compound; space group; system; measured; functional; remark; result
stannite-type ZnCu₂GeS₄; -; -; -; PBEsol; without LO-TO splitting; highest-frequency Γ mode without LO–TO splitting 368 1/cm
orthorhombic MoCu₃N₄; Pmn2₁; -; -; HISS; -; average DOS within approximately ±0.4 eV of the Fermi level 0.349 states/eV per atom
orthorhombic AuRuO₃; Pmmm; -; -; HSE06; -; cell volume per atom 11.7 Å³/atom
orthorhombic ordered BeS₀.₂Te₀.₈; Imm2; -; -; SCAN+rVV10; -; formation enthalpy -0.56 eV/atom
trigonal Ge₆SiC; P3m1; ε_biax = -1.5% in the (0001) plane; -; PET-OMAD-S (machine-learned potential); -; cell volume per atom 19.1 Å³/atom
orthorhombic MoTe₂; Pnnm; -; MoTe2 (P63/mmc): volume = 24.96 Å³/atom (diffraction); optB88-vdW; -; cell volume per atom 25.1 Å³/atom
tetragonal F; I4/m; -; -; HSE06+D3(BJ); -; calculated bandgap 6.91 eV
tetragonal Pt₂LaGe₂; I4/mmm; lattice fixed to that of LaNi₂Ge₂; -; optB88-vdW; -; average DOS within approximately ±0.2 eV of the Fermi level 0.646 states/eV per atom